DFT results

## B<sub>6</sub>N<sub>5</sub>P [Cm], ε<sub>biax</sub> = +2% in the (010) plane
LDA results
computed band gap: 1.05 eV

## Ga<sub>3</sub>PAs<sub>2</sub> [Pmm2]
PBEsol results
enthalpy of formation: -0.34 eV/atom

## Si8CGe7 [C2]
LDA results
CBM effective mass: 0.27 m0

## SnGeO<sub>4</sub> [Cmmm], sheared by +5.4% between the [001] and [010] axes
PBEsol results
E<sub>strained</sub> − E<sub>unstrained</sub>: 7.568 meV per atom
shearing stress: 4.152 GPa

## Fe<sub>3</sub>Co<sub>2</sub>Mn [P-3m1]
PBEsol results
density of states within about 0.2 eV of the Fermi energy: 0.947 states/eV per atom
spin polarization around the Fermi energy: 37.26 %
largest local magnetic moment (spin contribution): 2.627 Bohr magnetons

## Ba2CrReO6 [Fm-3m]
PBE+U results
remark: doubtful
total magnetic moment per atom: 0.10 μ_B/atom

## InS [Fm-3m]
PET-OMat-S (machine-learned potential) results
incompressibility: 53 GPa

## YScSi<sub>2</sub>O<sub>7</sub> [C2]
PET-OMAD-S (machine-learned potential) results
cell volume per atom: 12.1 A^3/atom

## BaSrTi<sub>2</sub>O<sub>6</sub> [Amm2], uniaxial strain ∥ [001]: -3%
PBEsol results
lowest optical phonon frequency at Γ (imaginary shown as negative): -167.1 cm⁻¹
mean clamped-ion dielectric constant: 6.547
n<sub>avg</sub> (long-wavelength limit, mean over directions): 2.559
experiment: Ba0.5Sr0.5TiO3 (alloy, Pm-3m): electronic permittivity = 5.43 (298 K, square of refractive index, film deposited at 25% OMR, refractive index squared), refractive index = 1.97 (film, at 800 nm)

## HfWO<sub>5</sub> [C2/m], Cm ordered phase, 71% dissimilar pairs
PBE results
computed band gap: 1.96 eV

## hexagonal GaN, ε<sub>biax</sub> = +0.75% in the (0001) plane
r2SCAN+D3(BJ)-ATM results
lowest optical phonon frequency at Γ (imaginary shown as negative): 143.2 cm⁻¹
mean clamped-ion dielectric constant: 5.441
n<sub>avg</sub> (long-wavelength limit, mean over directions): 2.333
experiment: unstrained GaN (P63mc): refractive index = 2.33; unstrained GaN (wurtzite, P63mc): electronic permittivity = 5.4

## NiIn4 [I4/mmm]
r2SCAN+rVV10 results
density of states within about 0.2 eV of the Fermi energy: 0.429 states/eV per atom

## InCl, free-standing 2D crystal
PBE results
average nearest-neighbour interatomic distance: 2.852 angstrom
vertical distance between the top and bottom atoms: 3.376 angstrom
unit-cell parameter a: 4.462 angstrom
mean Cl-site bond distance (CN = 5): 3.129 angstrom

## PrPt<sub>4</sub>In [F-43m], (001) plane strained biaxially by +1.5%, remaining dimensions unchanged
PBEsol results
average nearest-neighbour interatomic distance: 2.839 angstrom
min. Pr–1NN distance: 3.151 angstrom
d<sub>max</sub> from Pr to its first coordination shell: 3.312 angstrom

## CdZnW2O8 [P2]
PBEsol results
density ρ: 7.938 g/cm3
average nearest-neighbour interatomic distance: 1.892 angstrom
unit-cell parameter a: 4.834 angstrom
lattice parameter b: 5.839 angstrom
c-axis lattice parameter: 4.992 angstrom
∠(a, c) of the conventional cell: 91.01 degrees

## M'-type YTaO<sub>4</sub>, at 15 GPa
SevenNet-0+D3(BJ) (machine-learned potential) results
cell volume per atom: 11.4 A^3/atom
experiment: YTaO4 (P2/c) at ambient pressure: volume = 12.21 Å³/atom (diffraction)

## 8H-SiC, uniaxial strain ∥ [11-20]: +1.5%
HSE06 results
computed band gap: 2.54 eV
experiment: unstrained SiC (8H, P63mc): band gap = 2.86 eV (indirect, exciton gap)

## SnGe<sub>2</sub>SiO<sub>8</sub> [Pmmm], [010] axis strained by +2%, remaining dimensions unchanged
PBE results
average nearest-neighbour interatomic distance: 1.892 angstrom
min. Si–1NN distance: 1.820 angstrom
d<sub>max</sub> from Si to its first coordination shell: 1.885 angstrom

## MgCdZn<sub>4</sub>O<sub>6</sub> [P3m1]
PBE results
unit-cell parameter a: 3.335 angstrom
c-axis lattice parameter: 16.28 angstrom
density ρ: 5.233 g/cm3
average nearest-neighbour interatomic distance: 2.013 angstrom

## TiSn3S8 [R-3m]
LDA results
direction-averaged hole mass m<sub>h</sub> (harmonic mean): 0.776 m0
shear modulus (VRH average): 28.72 GPa
VRH-averaged elastic modulus E: 71.48 GPa
C<sub>11</sub>: 85.02 GPa
C<sub>12</sub>: 25.81 GPa

## Au<sub>2</sub>CoAl [P3m1], at 2.5 GPa
PBEsol results
total magnetic moment per atom: 0.27 μ_B/atom

## Pt<sub>2</sub>NiAg<sub>2</sub>Cu<sub>7</sub> [Pmmm], ε<sub>biax</sub> = -1.2% in the (001) plane
EAM (force field) results
cell volume per atom: 12.8 A^3/atom

## In<sub>2</sub>AlP<sub>2</sub>As [P3m1], at 0.5 GPa
GW (G0W0@PBE) results
computed lowest direct bandgap: 1.427 eV

## MgFeMo<sub>2</sub>O<sub>8</sub> [C2/m]
PBE+U results
cell volume per atom: 14.1 A^3/atom

## Hf<sub>5</sub>S<sub>6</sub>Se<sub>4</sub> [P3m1], ε<sub>biax</sub> = +2% in the (0001) plane
PBE+D3(BJ) results
E<sub>strained</sub> − E<sub>unstrained</sub>: 7.698 meV per atom
direction-averaged in-plane stress σ<sub>ip</sub> (positive for tension): 2.934 GPa

## In<sub>3</sub>Sn [Cmmm], ε<sub>biax</sub> = -0.75% in the (010) plane
LDA results
remark: without LO-TO splitting
highest optical phonon frequency at Γ: 121 cm⁻¹

## Ru<sub>5</sub>Ir<sub>3</sub>Ag<sub>2</sub> [Cmmm]
PBE results
enthalpy of formation: 0.40 eV/atom

## Sr2HfRuO6 [I4/m], +1.2% uniaxial strain along [110]
PBE results
total magnetic moment per atom: 0.20 μ_B/atom

## Y<sub>3</sub>ScO<sub>6</sub> [R3]
PBE results
enthalpy of formation: -3.52 eV/atom

## NbC<sub>2</sub> [P6/mmm]
PET-MAD-S 1.6 (machine-learned potential) results
remark: doubtful: it relaxed to a cell whose proportions differ from the given one's by over 8%
cell volume per atom: 8.6 A^3/atom

## InBN<sub>2</sub> [P3m1]
PET-OMat-S (machine-learned potential) results
cell volume per atom: 10.7 A^3/atom

## GaAl<sub>2</sub>P<sub>2</sub>As [Imm2], sheared by +1.5% between the [001] and [100] axes
CHGNet 0.3.0+D3(BJ) (machine-learned potential) results
E<sub>strained</sub> − E<sub>unstrained</sub>: 0.320 meV per atom
shearing stress: 0.193 GPa